First-principles data

| Compound | Symmetry | Case | Method | Remark | E_f [eV atom⁻¹] | lab value |
|---|---|---|---|---|---|---|
| Sn2S3Se | Cm | Cm atomic arrangement with 42% mixed pairs | MACE-MPA-0 (machine-learned potential) | doubtful: it includes the strain energy of another functional's geometry | -0.36 | - |
| W2S3Se | Pmn21 | - | PBE+D3(BJ) | - | -0.86 | - |
| RuAg | P4/mmm | - | DFT (PBE) | - | 0.66 | - |
| MnFe2Ni9 | Cmmm | - | DFT-LDA | doubtful: it includes the strain energy of another functional's geometry | 0.00 | - |
| CaZnGe2O6 | P4/mmm | - | MACE-MPA-0 (machine-learned potential) | - | -1.76 | - |
| Cd3SeTe2 | Imm2 | - | DFT-LDA | doubtful: it includes the strain energy of another functional's geometry | -0.37 | - |
| Ge2SSe | R-3m | - | DFT (PBE) | doubtful: it includes the strain energy of another functional's geometry | -0.21 | - |
| Heusler LuCu2In | Fm-3m | - | PET-OMAD-S (machine-learned potential) | - | -0.28 | - |
| PdNi3Si4 | Pm | - | PET-OMat-S (machine-learned potential) | - | -0.47 | - |
| Sn2Pb2Se3Te | P4/mmm | - | PET-OMAD-S (machine-learned potential) | - | -0.41 | - |
| Nb4AsP3 | Cm | - | DFT (PBE) | doubtful: it includes the strain energy of another functional's geometry | -0.92 | - |
| In3AlO6 | R32 | - | SevenNet-l3i5 (machine-learned potential) | - | -1.88 | - |
| HfTiO4 | Cm | - | DFT (r2SCAN) | - | -3.49 | HfTiO4 (orthorhombic alpha-PbO2 type, disordered, Pbcn): formation enthalpy = -2034 kJ/mol (powder, 298 K, oxide-melt solution calorimetry with tabulated oxide enthalpies) |
| BiIn2GaSe6 | R3 | - | DFT (PBE) | - | -0.40 | - |
| Ta5WN3 | Cm | - | SCAN | doubtful: it includes the strain energy of another functional's geometry | -0.81 | - |
| HfV3N4 | R-3m | - | PET-MAD-S 1.6 (machine-learned potential) | - | -1.34 | - |
| LiHgSn | P63/mmc | - | DFT (PBEsol) | - | -0.23 | - |
| BAl6PAs6 | Imm2 | - | WC | doubtful: it includes the strain energy of another functional's geometry | -0.34 | - |
| In2GaAs3 | P3m1 | - | DFT-LDA | - | -0.22 | - |
| In6N5P | Cm | - | PET-MAD-S 1.6 (machine-learned potential) | - | -0.08 | - |
| PZT 50/50 | I4mm | - | DFT (PBE) | doubtful: it includes the strain energy of another functional's geometry | -2.37 | - |
| Si4GeSn3 | Cm | - | DFT (r2SCAN) | - | 0.16 | - |
| In5Al2GaTe8 | C2 | - | DFT (PBEsol) | - | -0.28 | - |
| K2SbNbO6 | P4/mmm | - | DFT-LDA | doubtful: it includes the strain energy of another functional's geometry | -2.40 | - |
| Cd3S2Se | P3m1 | - | DFT (PBE) | - | -0.62 | - |
| wurtzite cadmium sulphide | P63mc | - | AM05 | - | -0.60 | formation enthalpy = -161.9 kJ/mol (single crystal, 298 K) |
| CrW3CN3 | P3m1 | - | PET-OMat-S (machine-learned potential) | - | -0.28 | - |
| Cu2ZnPbS4 | Pmn21 | - | SCAN | doubtful: it includes the strain energy of another functional's geometry | -0.46 | - |
| CdSn2MgO4 | Imm2 | - | DFT (PBE) | - | -1.39 | - |
| ZnSnSeTe | P-6m2 | - | DFT-LDA | - | -0.11 | - |
| HfTaSi2O8 | C2/m | - | DFT-LDA | doubtful: it includes the strain energy of another functional's geometry | -3.14 | - |
| HfTa2Nb2N5 | R3m | - | DFT (PBEsol) | doubtful: it includes the strain energy of another functional's geometry | -1.31 | - |